We ran r²SCAN on gallium(III) antimonide (GaSb) and found that its formation energy is -0.23 eV/atom. As measured, it has a formation enthalpy of -41.9 kJ/mol.

When Sr-gehlenite (Sr2Al2SiO7) (Cmm2) is calculated with r²SCAN, the bulk modulus is 103 GPa.

When YbPtIn (P-62m) is calculated with r²SCAN, the volume is 21.6 Å³/atom.

When MgPtSn (F-43m) is calculated with the RPA on a second structure type (on r2SCAN's orbitals), the relative energy of the PbFCl-type form by the RPA is 134 meV per atom.